{"compound": "HfV4W4", "space_group": "Imm2", "method": "PET-MAD-S 1.6 (machine-learned potential)", "volume per atom [Å3/atom]": 15}
{"compound": "In5AgAuNi5", "space_group": "Cm, monoclinic", "system": "Cu at the Ni position (CuNi) (site 1 of 3), 1-in-15 replacement", "method": "HSE06", "ΔE_sub [eV]": 0.2}
{"compound": "PtCaBa", "space_group": "P4/nmm, tetragonal", "method": "MACE-MPA-0 (machine-learned potential)", "elastic modulus C44 [GPa]": 15.24, "Poisson's ratio (Hill)": 0.352, "polycrystalline longitudinal elastic wave velocity vl [km s⁻¹]": 2.744, "polycrystalline transverse sound velocity [km s⁻¹]": 1.312, "ΘD (elastic) [K]": 138.3}
{"compound": "Al7P4As3", "space_group": "Cm", "system": "neutral Al vacancy (site 4 of 7), 42-atom cell", "method": "HSE12s", "computed maximum gap around the Fermi energy [eV]": 1.012, "computed energy gap between occupied and unoccupied states [eV]": 0.608, "net μ_spin per cell [μ_B]": 3, "largest local magnetic moment (spin contribution) [μ_B]": 0.315}
{"compound": "HfSeHBr", "space_group": "R3m, rhombohedral", "system": "sheet, 3 layers thick", "method": "LDA", "remark": "doubtful", "CBM depth below vacuum [eV]": 6.2}
{"compound": "ZrHf4Se10", "space_group": "C2/m, monoclinic", "system": "sheet, 1 ML", "method": "PET-OMAD-S+D3(BJ) (machine-learned potential)", "cleavage energy Ecl [J m-2]": 0.7}
{"compound": "rutile HfO2", "method": "SevenNet-l3i5 (machine-learned potential)", "G_Hill [GPa]": 96.67, "Young's modulus (Voigt–Reuss–Hill average) [GPa]": 252.0, "elastic modulus C11 [GPa]": 262.9, "elastic modulus C12 [GPa]": 187.8, "elastic modulus C13 [GPa]": 151.7, "elastic modulus C33 [GPa]": 444.9, "measured": "HfO2 (P21/c): shear modulus 109.2 GPa (powder, sonic resonance at room temperature), Young's modulus 283.6 GPa (powder, sonic resonance at room temperature)"}
{"compound": "VO(100) slab", "space_group": "P4/nmm, tetragonal", "system": "t_film = 7.0 Å", "method": "HSE06", "remark": "doubtful: it includes the strain energy of another functional's geometry", "γ_surf [J m-2]": 0.9}
{"compound": "InCdTlBr6", "space_group": "P312, trigonal", "method": "PBEsol", "formation energy from the elements [eV atom⁻¹]": -1.0}
{"compound": "LaYAgAl", "space_group": "F-43m", "method": "r²SCAN", "volume per atom [Å3/atom]": 26}
{"compound": "CuIr9V2", "space_group": "P4/mmm, tetragonal", "system": "neutral Ir vacancy defect (Va_{Ir}) (site 4 of 4), 48-atom supercell, referenced to the pure elements", "method": "PET-OMAD-S (machine-learned potential)", "defect formation enthalpy ΔHf [eV]": 2.3}
{"compound": "Ni6ZnAl8", "space_group": "R-3", "system": "Cd substituting for Al (11-fold site), 1 in 16", "method": "MACE-MPA-0 (machine-learned potential)", "ΔE_sub [eV]": 1.4}
{"compound": "IrCsS2(11-20) slab", "space_group": "P63/mmc, hexagonal", "system": "t_film = 9.4 Å", "method": "HSE06", "remark": "doubtful: it includes the strain energy of another functional's geometry", "γ_surf [J m-2]": 0.6}
{"compound": "Ga4P3As", "space_group": "Cc, monoclinic", "system": "neutral H in an interstitial position (H_{i}), simulation box of 32 atoms", "method": "LDA", "computed maximum gap around the Fermi energy [eV]": 0.668, "computed energy gap between occupied and unoccupied states [eV]": 0.000, "measured": "GaP0.75As0.25 (alloy, F-43m): band gap 2.12 eV (300 K, indirect, single-crystal epitaxial film, optical measurement)"}
{"compound": "W3MoC4", "system": "(100) film, about 7 Å thick ({11-20} on the underlying hexagonal axes)", "method": "r²SCAN", "remark": "doubtful", "N(E) within ~0.2 eV of EF [states/eV per atom]": 0.340}
{"compound": "Ga4TeSeS2", "space_group": "Cm, monoclinic", "method": "rev-vdW-DF2", "volume per atom [Å3/atom]": 25}
{"compound": "Mo8TaTi3", "space_group": "Immm, orthorhombic", "system": "W at the Mo position (WMo) (next to 4 Mo, 1 Ta and 3 Ti), 1-in-24 replacement", "method": "optB88-vdW", "remark": "doubtful: it includes the strain energy of another functional's geometry", "ΔE_sub [eV]": 0.1}
{"compound": "SrZnSn2", "space_group": "P21/m", "system": "Ga substituting for Zn, 25% Ga", "method": "PBEsol", "N(E) within ~0.4 eV of EF [states/eV per atom]": 0.250}
{"compound": "CsNaTe", "space_group": "P4/nmm", "system": "(100) surface, 7.9 Å film", "method": "HSE06", "γ_surf [J m-2]": 0.3}
{"compound": "MoW4Ta3", "space_group": "P4/mmm, tetragonal", "system": "Zr at the Ta position (ZrTa) (site 2 of 2), 1-in-12 replacement", "method": "PBEsol+DMFT", "maximum long-time d-shell magnetic moment in the paramagnetic phase [μ_B]": 0.016, "largest instantaneous d-shell moment m_inst [μ_B]": 1.723}
{"compound": "PtCoSr3O6", "space_group": "R-3c, rhombohedral", "system": "Al at the Co position (AlCo), 1-in-4 replacement", "method": "r²SCAN+rVV10", "net μ_spin per cell [μ_B]": 8, "largest local magnetic moment (spin contribution) [μ_B]": 2.430}
{"compound": "Al4Ni2PtCo", "space_group": "P4mm, tetragonal", "system": "Ir at the Co position (IrCo), 1-in-4 replacement", "method": "AM05", "N(E) within ~0.4 eV of EF [states/eV per atom]": 0.428, "net μ_spin per cell [μ_B]": 0.002, "largest local magnetic moment (spin contribution) [μ_B]": 0.000}
{"compound": "AgPdO2(001) slab", "space_group": "P2/m, monoclinic", "system": "t_film = 14.0 Å", "method": "r²SCAN", "γ_surf [J m-2]": 1.0}
{"compound": "RuTaHf2", "space_group": "P4/mmm, tetragonal", "method": "PBEsol", "bulk modulus K [GPa]": 174}